DFT-PBE predicts that YScMn₂O₆ in P3̄m1, trigonal (remark: not the ground state) has a cell length a of 3.508 angstrom, a lattice constant c of 11.32 angstrom, a density ρ of 4.674 g/cm^3 and a mean NN distance of 1.983 angstrom. PET-OMAD-S+D3(BJ) (machine-learned potential) gives cubic SrZrO₃ (at 3 GPa) an average volume per atom of 13.6 Å³ per atom. In the lab, SrZrO3 (Pnma) at ambient pressure shows a volume of 13.79 Å³/atom (diffraction). DFT (LDA) predicts that NbGeO4 in Cmmm has a near-Fermi-level density of states (DOS, window half-width ≈ 0.2 eV) of 0.256 states/eV per atom. PET-MAD-S 1.6 (machine-learned potential) gives SnP in P3̄m1, trigonal a compression modulus of 40 GPa. PET-OMat-S (machine-learned potential) gives a sheet of MgC12 (on the lattice of CdC12) a lowest zone-center optical phonon frequency (negative if imaginary) of 41.55 cm⁻¹. PBE+D3 gives CdZn₄Se₅ in I4̄m2, tetragonal an effective mass of electrons of 0.09 m_0. optB88-vdW predicts that Cd6S5Se in P3m1 (-0.8% biaxial strain in the (10-10) plane) has an E(ε) − E(0) of 0.723 meV/atom and an average in-plane normal stress (+ tensile, − compressive) of -0.543 GPa. DFT-PBEsol predicts that Na2CO3 in C2/m (+1% uniaxial strain along [001]) has an effective mass of electrons of 0.61 m_0. DFT-PBE predicts that ZrTiO4 in Pmn21 (+1% biaxial strain in the (001) plane) has an average volume per atom of 19.3 Å³ per atom. DFT-PBE predicts that InAlAsSb in Pmm2, orthorhombic has a calculated E_g (direct) of 0.220 eV. GFN1-xTB (tight binding) gives W₄S₃Se₅ in Pm, monoclinic (+2.4% shear strain between [010] and [001]) a harmonic mean of the directional hole effective masses of 0.725 m_0, an E(ε) − E(0) of 0.506 meV/atom and a shearing stress of 0.368 GPa. DFT-PBEsol gives IrNi₃Si₄ in R3, rhombohedral a density ρ of 8.528 g/cm^3, a mean NN distance of 2.362 angstrom, a cell length a of 6.425 angstrom, a lattice constant c of 7.853 angstrom and a mean bond length between the Ir site and its 7 nearest neighbours of 2.467 angstrom. PET-OMat-S (machine-learned potential) gives Pb₄SSe₂Te in R3m, rhombohedral (+0.5% biaxial strain in the (0001) plane) an average volume per atom of 30.7 Å³ per atom. GFN1-xTB (tight binding) predicts that α-Sn (remark: without LO-TO splitting) has a highest phonon wavenumber at q = 0 (without LO–TO splitting) of 214 cm⁻¹. Experiment gives Sn (alpha (diamond cubic), Fd-3m) a highest zone-centre phonon of 196.7 cm⁻¹ (film, 300 K, Raman mapping). PET-OMat-S (machine-learned potential) predicts that TaMnCoAl in F4̄3m, cubic has an E_form of -0.41 eV atom⁻¹. DFT-r2SCAN gives cubic Ag2O in Pn-3m an elastic stiffness coefficient c11 of 83.67 GPa, an elastic stiffness coefficient c12 of 82.36 GPa and an elastic stiffness coefficient c44 of -0.89 GPa. PBEsol+D3(BJ) gives Rb₆AuCuO₂ in P6̄m2, hexagonal (+3.6% biaxial strain in the (0001) plane) a calculated energy band gap of 0.96 eV. DFT-r2SCAN gives monoclinic K₂SnBr₆ (-1% biaxial strain in the (001) plane) an effective mass of electrons of 0.64 m_0. r2SCAN+D3(BJ) gives CuS in Fm3̄m, cubic an average volume per atom of 14.0 Å³ per atom. When CuS (P63/mmc) is measured, the volume is 16.82 Å³/atom (55 K, diffraction). PET-OMAD-S+D3(BJ) (machine-learned potential) gives GaAlSb2 in P-4m2 an elastic stiffness coefficient c44 of 37.29 GPa. DFT-r2SCAN predicts that TbAs in I4/mmm has a largest single-site spin moment (m_max) of 5.812 μ_B. Experiment gives TbAs (NaCl type) an ordered moment of 7.7 μB (for Tb, low temperature, neutron diffraction). LAK predicts that FeSb in P6₃/mmc, hexagonal (spins ferromagnetic) (remark: doubtful: it includes the strain energy of another functional's geometry) has an E_form of 0.46 eV atom⁻¹. As measured, FeSb (P63/mmc) has a formation enthalpy of -10 kJ/mol (298 K). DFT-PBE predicts that K₂TiCl₄Br₂ in Imm2, orthorhombic (remark: doubtful: it includes the strain energy of another functional's geometry) has an E_form of -1.73 eV atom⁻¹. r2SCAN+rVV10 predicts that Sn2Si6C7Ge in P3m1 (remark: doubtful) has a near-Fermi-level density of states (DOS, window half-width ≈ 0.4 eV) of 0.099 states/eV per atom.